Q: What does r2SCAN+rVV10 give for LaPbAlNbO6 (space group F-43m) (-4.5% biaxial strain in the (001) plane)?
A: The calculated energy gap is 0.00 eV.

Task: estimate the PBEsol result for Ag₆CrGeS₈ (space group Pm) (biaxial ε∥ = -1%, (010) plane).
Answer: calculated energy gap 0.23 eV

Q: What does PBEsol give for Au₂H₆Li (space group P321)?
A: The calculated energy gap is 0.00 eV.

Q: What does r2SCAN give for Li7TaO6 (space group R3) (-1.5% uniaxial strain along [0001], other dimensions held)?
A: The calculated energy gap is 5.05 eV.

Q: What does HSE06@PBE give for HfO₆SiSn (space group P2)?
A: The calculated energy gap is 5.44 eV.

Task: estimate the r2SCAN result for Mg₄SeTe₃ (space group Pm).
Answer: calculated energy gap 2.71 eV

Task: estimate the r2SCANh result for PbS₄Sc₂ (space group Pnma).
Answer: calculated energy gap 2.56 eV

Task: estimate the rVV10 result for Sn2Ge2SSe3 (space group Pm).
Answer: calculated energy gap 0.54 eV

Q: What does HSE06@PBE give for Sr2AlTaS6 (space group C2/m)?
A: The calculated energy gap is 1.71 eV.

Task: estimate the TPSS result for AlN (space group F4̄3m).
Answer: calculated energy gap 3.29 eV
When it is measured, the band gap is 5.34 eV (zinc blende, indirect).

Q: What does GW (G₀W₀@LDA) give for Janus SSeSn (space group P3m1) (at 0.5 GPa)?
A: The calculated energy gap is 1.11 eV.
In the lab, SSeSn (alloy, P-3m1) shows a band gap of 1.59 eV (nanostructure, diffuse reflectance).

Task: estimate the PBE result for NbSe₆Te₂W₃ (space group Pm).
Answer: calculated energy gap 0.00 eV

Q: What does GW (G₀W₀@PBE) give for As₃Ga₄P (space group P3m1) (at 4.5 GPa)?
A: The calculated energy gap is 1.39 eV.
Measurements on As3Ga4P (alloy, F-43m) find a band gap of 1.72 eV (film, photoluminescence).

Q: What does HSE06@PBE give for Ge₂O₈SiSn (space group Imm2)?
A: The calculated energy gap is 3.66 eV.

Q: What does GW (G₀W₀@PBE) give for O₂Si (space group P6₃22)?
A: The calculated energy gap is 8.58 eV.
Experimentally, O2Si (phase not stated) has a band gap of 9.0 eV (indirect).

Q: What does HSEsol give for Al₂O₃ (space group C2/m) (constrained to the Ga₂O₃ lattice)?
A: The calculated energy gap is 5.09 eV.
Experiment gives unstrained Al2O3 (θ, C2/m) a band gap of 7.4 eV.